Computed values

When vanadium aluminum carbide MAX phase in #194 is calculated with HSEsol, the T_Debye is 783 K. Experiment gives it a Debye temperature of 696 K (polycrystal, from elastic constants, ultrasonic speeds of sound).